crystal & space group & case & lab value & functional & result \\
\hline
lithium vanadium oxide LiVO$_{2}$ & P4/mmm, no. 123 & Pd-for-Li substitution (Pd$_{\mathrm{Li}}$), 1 out of 8 & - & DFT-PBEsol & a 2.878 Å; cell length c 4.037 Å; average distance from the dopant site to its 6 nearest neighbors 2.155 Å; atomic volume change ΔΩ/Ω$_{0}$ 3.899 % \\
zirconium disilicide (ZrSi$_{2}$) & C2/c, no. 15 & - & - & DFT (r2SCAN) & a 3.688 Å; lattice parameter b 14.88 Å; cell length c 3.663 Å \\
titanium(IV) selenide (TiSe$_{2}$) & - & Zr-for-Ti substitution (Zr$_{\mathrm{Ti}}$) in a sheet, 1 out of 12 & - & DFT-PBE & a 3.562 Å; out-of-plane distance between the outermost atoms 3.163 Å; average distance from the dopant site to its 6 nearest neighbors 2.668 Å; ΔA$_{atom}$/A$_{atom}$ 1.231 % \\
GaAlNP & P3m1 & under -1% of biaxial strain in the (0001) plane (on the ordered crystal's own axes) & - & DFT (LDA) & a 3.420 Å; cell length c 11.40 Å \\
NiSb2 & Pnnm & - & a = 5.184, b = 6.318, c = 3.481 Å (diffraction, on the paper's own axes), density = 8 g/cm³ (nisbite, calculated from X-ray cell) & DFT-PBEsol & a 5.144 Å; lattice parameter b 6.280 Å; cell length c 3.833 Å; crystal density 8.106 g/cm^3; mean nearest-neighbour distance 2.516 Å; separation of the closest pair of atoms 2.516 Å \\
yttrium lutetium oxide YLuO$_{3}$ & R32, no. 155 & - & - & DFT-PBE & a 5.746 Å; cell length c 15.11 Å \\
SnSi$_{4}$C$_{5}$ & I-4m2, no. 119 & - & - & DFT (r2SCAN) & a 3.169 Å; cell length c 22.58 Å; crystal density 4.263 g/cm^3; mean nearest-neighbour distance 1.923 Å; average distance from Si to its 4 nearest neighbors 1.906 Å \\
In$_{2}$PAs & R3m, no. 160 & - & - & DFT (r2SCAN) & a 4.247 Å; cell length c 41.63 Å; crystal density 5.141 g/cm^3; mean nearest-neighbour distance 2.586 Å; separation of the closest pair of atoms 2.559 Å \\
BiSbSe$_{2}$Te & P2/m, no. 10 & - & - & PBE+D3(BJ) & a 7.235 Å; lattice parameter b 4.165 Å; cell length c 9.916 Å; crystal density 7.062 g/cm^3; mean nearest-neighbour distance 2.893 Å; lattice parameter β (conventional cell) 104.1 degrees \\
SnSi2 & I-4m2 & Al substituting for Sn, 1 in 10 & - & DFT (r2SCAN) & a 4.084 Å; cell length c 17.50 Å; average distance from the dopant site to its 4 nearest neighbors 2.449 Å; atomic volume change ΔΩ/Ω$_{0}$ -1.163 % \\
Cs$_{4}$NCl & P-43m, no. 215 & Si-for-N substitution (Si$_{\mathrm{N}}$), 1 out of 4 & - & DFT-PBEsol & a 7.342 Å; average distance from the dopant site to its 4 nearest neighbors 3.510 Å; atomic volume change ΔΩ/Ω$_{0}$ 7.149 % \\
beta-cobalt metal & - & - & a = 3.544 Å (fcc, high-temperature phase), density = 8.8 g/cm³ (fcc, 298 K) & DFT-PBEsol & a 3.462 Å; crystal density 9.437 g/cm^3; mean nearest-neighbour distance 2.448 Å; average distance from Co to its 12 nearest neighbors 2.448 Å \\